{"formula": "rhombohedral boron nitride", "xc": "DFT (r2SCAN)", "calculated smallest direct gap [eV]": 5.404, "measured": "BN (hexagonal (layered), P63/mmc): smallest direct gap 6.42 eV (film, 300 K, photocurrent excitation spectroscopy)"}
{"formula": "KNbCl6", "sg": "F-43m", "case": "+2.4% biaxial strain in the (001) plane", "xc": "GW (G0W0@PBE)", "calculated smallest direct gap [eV]": 4.177}